First-principles data

We ran PBE+D3 on an isolated sheet of BiSbS<sub>3</sub> [Cm, monoclinic] (2-layer) (remark: doubtful) and found that its ionization energy is 5.82 eV.
We ran rev-vdW-DF2 on a sheet of Ge2SSe [Pmc21] (2 layers) (remark: doubtful) and found that its ionization energy is 4.91 eV. Experiment gives Ge2SSe (alloy, Pnma) an ionisation energy of 5.6 eV (XPS).
We ran DFT-PBEsol on the (100) face of Cd<sub>3</sub>STe<sub>2</sub> [I-4m2, tetragonal] (film 9.1 angstroms in thickness) and found that its ionization energy is 5.39 eV.
When the (11-20) face of ScTlSe<sub>2</sub> [R-3m, rhombohedral] (film 5.9 angstroms in thickness) is calculated with LAK, the ionization energy is 4.61 eV.
We ran DFT-PBE on the (110) surface of Li3As [Fm-3m] (19.5 Å film) and found that its ionization energy is 3.92 eV.
We ran DFT (LDA) on the (0001) face of beta-silicon nitride [P6<sub>3</sub>/m, hexagonal] (film 4.4 angstroms in thickness) and found that its ionization energy is 6.00 eV.
When an isolated sheet of 3R-molybdenum diselenide [R3m, rhombohedral] (2-layer) is calculated with revTPSS (remark: doubtful), the ionization energy is 5.04 eV.
We ran HSE06@PBE on the (11-20) surface of GaAlN2 [R3m] (4.7 Å film) and found that its ionization energy is 6.23 eV.
We ran rev-vdW-DF2 on an isolated sheet of Sn<sub>3</sub>SSe<sub>5</sub> [P31m, trigonal] (layer count 1) (remark: doubtful) and found that its ionization energy is 6.29 eV.
When the (11-20) face of ScGaAlN<sub>3</sub> [P3m1, trigonal] (film 9.2 angstroms in thickness) is calculated with DFT-PBE, the ionization energy is 4.38 eV.
When the (001) face of HfO<sub>2</sub> (hafnium dioxide) [Pbca, orthorhombic] (film 5.0 angstroms in thickness) is calculated with vdW-DF-cx, the ionization energy is 7.29 eV.
When the (010) face of LiSbSe<sub>2</sub> [Cm, monoclinic] (film 8.4 angstroms in thickness) is calculated with DFT-PBE, the ionization energy is 4.97 eV.
We ran DFT-PBE on the (010) surface of InGaPAs [Cm] (6.1 Å film) and found that its ionization energy is 5.05 eV.
We ran DFT-PBEsol on the (010) face of BiAuO<sub>3</sub> [Ama2, orthorhombic] (film 19.8 angstroms in thickness) and found that its ionization energy is 5.44 eV.
When the (11-20) face of Pb<sub>5</sub>S<sub>3</sub>SeTe [R3m, rhombohedral] (film 4.3 angstroms in thickness) is calculated with HSEsol, the ionization energy is 5.15 eV.
We ran DFT-PBE on the (10-10) face of 2H-gallium antimonide (film 3.8 angstroms in thickness) and found that its ionization energy is 4.95 eV. Experimentally, GaSb (F-43m) has an ionisation energy of 4.76 eV.